Computed values

According to DFT-PBEsol, Al4 Ge1 Ir5 (P4/mmm, no. 123) (-1% axial strain in the [110] direction) (remark: doubtful: the k-mesh, or the interpolation on it, may be too coarse; without LO-TO splitting) has a top optical phonon of 427 cm-1.
At the DFT (r2SCAN) level, Ga1 Ir2 Mg1 (P4/mmm, no. 123) (biaxial ε∥ = -1.5%, (100) plane) (remark: without LO-TO splitting) shows a top optical phonon of 381 cm-1.
As measured, PbO2 (P42/mnm) has a highest zone-centre phonon of 653 cm⁻¹ (Raman). According to DFT (LDA), pyrite-type PbO₂ (Pa3̄, no. 205) (remark: without LO-TO splitting) has a top optical phonon of 556 cm-1.
At the rev-vdW-DF2 level, Hf1 Sc2 Te4 (Cmmm, no. 65) (biaxial ε∥ = +2%, (001) plane) (remark: without LO-TO splitting) shows a top optical phonon of 211 cm-1.
According to DFT-PBEsol, Au2 Cu1 Sn1 (P4/mmm, no. 123) (remark: without LO-TO splitting) has a top optical phonon of 147 cm-1.
According to EAM (force field), Ag1 Co2 Zr2 (Immm, no. 71) (remark: doubtful: it relaxed to a cell whose proportions differ from the given one's by over 8%; without LO-TO splitting) has a top optical phonon of 301 cm-1.
According to DFT (r2SCAN), Al2 Se4 Te1 (I4/m, no. 87) (at 1 GPa) (remark: without LO-TO splitting) has a top optical phonon of 422 cm-1.
According to DFT (r2SCAN), Ti2Ru3Sb2 (R3m) (remark: without LO-TO splitting) has a top optical phonon of 271 cm-1.